DFT (PBEsol) predicts that intermetallic Ba2Cu3 (#166) has a calculated bandgap of 0.00 eV.

DFT (r2SCAN) gives intermetallic ZrTiMn2Co2 (#115) (superlattice period 2 + 2) (remark: doubtful) a longitudinal wave speed cL in a polycrystal of 5.391 km/s, a speed of sound (shear waves, polycrystal) of 3.130 km/s and a θD from elastic constants of 425.7 K.

DFT (r2SCAN) predicts that intermetallic HfZrGa2Sn4 (#65) (superlattice period 1 + 1) has a mass density of 8.551 g/cm3, a mean nearest-neighbour (NN) spacing of 3.017 Å, an a of 6.052 Å, a unit-cell parameter b of 9.384 Å, a unit-cell parameter c of 6.045 Å and a mean bond length at the Zr site for 12-fold coordination of 3.126 Å.

OFR2 predicts that the molybdenum arsenide MoAs2 (#36) has a D(E) averaged from about 0.4 eV below to about 0.4 eV above EF of 0.262 states/eV per atom.

DFT (r2SCAN) gives KGaOS (#25) a mass density of 3.182 g/cm3, a mean nearest-neighbour (NN) spacing of 2.179 Å, an a of 3.305 Å, a unit-cell parameter b of 3.750 Å, a unit-cell parameter c of 6.606 Å and a mean bond length at the S site for 2-fold coordination of 2.273 Å.

rVV10 gives TiMoS2TeSe (#156) (superlattice period 1 + 1) a volume of 21.6 Å^3/atom.

DFT (PBEsol) predicts that PdAu (Fd-3m) (2 + 2 superlattice) has a volume of 16.0 Å^3/atom.

PBEsol+DMFT predicts that SmCoGe (P4/nmm) has a maximum long-time d-shell magnetic moment in the paramagnetic phase of 0.270 μ_B, a max. instantaneous d moment of 1.437 μ_B and a quasiparticle mass renormalization of 1.299.

HSE06+D3 predicts that SiGeS2Se2 (#12) (superlattice period 2 + 2) has a volume of 28.9 Å^3/atom.

PET-OMAD-S (machine-learned potential) gives intermetallic Y2ZnAl (#123) a C44 of 54.66 GPa, a polycrystalline Poisson's ratio ν (Hill average) of 0.259, a longitudinal wave speed cL in a polycrystal of 4.587 km/s, a speed of sound (shear waves, polycrystal) of 2.617 km/s and a θD from elastic constants of 307.8 K.

DD-r2SCANH predicts that YZnAsO (#129) has a calculated bandgap of 2.05 eV. In experiments on it, the band gap is 1.9 eV (optical).

HSE06+D3(BJ) gives ZrTiSeTe3 (#6) a calculated bandgap of 0.00 eV.

WC predicts that intermetallic BaLiAgGa (#10) (superlattice period 1 + 1) (remark: doubtful: it includes the strain energy of another functional's geometry) has a heat of formation of -0.27 eV per atom.

rSCAN gives AuCO3 (#167) (remark: doubtful: it includes the strain energy of another functional's geometry) a heat of formation of -0.67 eV per atom.

PET-OMat-S (machine-learned potential) gives intermetallic MnMoIr6 (#187) (superlattice period 1 + 1) a volume of 14.3 Å^3/atom.

PBEsol+U+SOC gives a two-dimensional (2D) nanosheet of NpO2F2 (parallel-stacked bilayer, O on top of O) a largest single-site spin moment (m_max) of 1.089 μ_B and a maximum absolute site-resolved orbital moment m_orb of 1.922 μ_B.

SevenNet-0 (machine-learned potential) gives rock-salt PbTe a volume of 35.4 Å^3/atom. As measured, PbTe (Fm-3m) has a volume of 33.90 Å³/atom (diffraction).

DFT (PBEsol) predicts that intermetallic FeAuGa2 (#51) has a mass density of 11.16 g/cm3, a mean nearest-neighbour (NN) spacing of 2.500 Å, an a of 6.224 Å, a unit-cell parameter b of 2.784 Å, a unit-cell parameter c of 6.735 Å and a mean bond length at the Fe site for 12-fold coordination of 2.647 Å.

hybrid DFT (HSE06) predicts that intermetallic TaNbAu8Ag2 (#123) (superlattice period 1 + 1) has a calculated bandgap of 0.00 eV.

DFT (r2SCAN) gives BaGe2 (P-3m1) a D(E) averaged from about 0.4 eV below to about 0.4 eV above EF of 0.140 states/eV per atom.

DFT (LDA) gives a two-dimensional (2D) nanosheet of cobalt selenide CoSe (bilayer, 180° twist, Se on top of Co) a calculated bandgap of 0.00 eV.

r2SCAN+D4 gives RbAlBiH (R3m) (remark: doubtful: it includes the strain energy of another functional's geometry) a heat of formation of -0.31 eV per atom.

hybrid DFT (HSE06) predicts that intermetallic CoNiGa2 (#123) (superlattice period 3 + 3) has a D(E) averaged from about 0.4 eV below to about 0.4 eV above EF of 0.321 states/eV per atom, a spin polarization near EF of -12.30 % and a largest single-site spin moment (m_max) of 1.235 μ_B.

DFT (r2SCAN) gives the barium nitride BaN2 (#15) a mass density of 4.968 g/cm3, a mean nearest-neighbour (NN) spacing of 1.699 Å, an a of 7.154 Å, a unit-cell parameter b of 4.396 Å, a unit-cell parameter c of 7.270 Å and a conventional unit cell angle β of 104.8 degrees. Measurements on it find a = 7.175, b = 4.396, c = 7.239 Å (powder neutron diffraction, on the paper's own axes).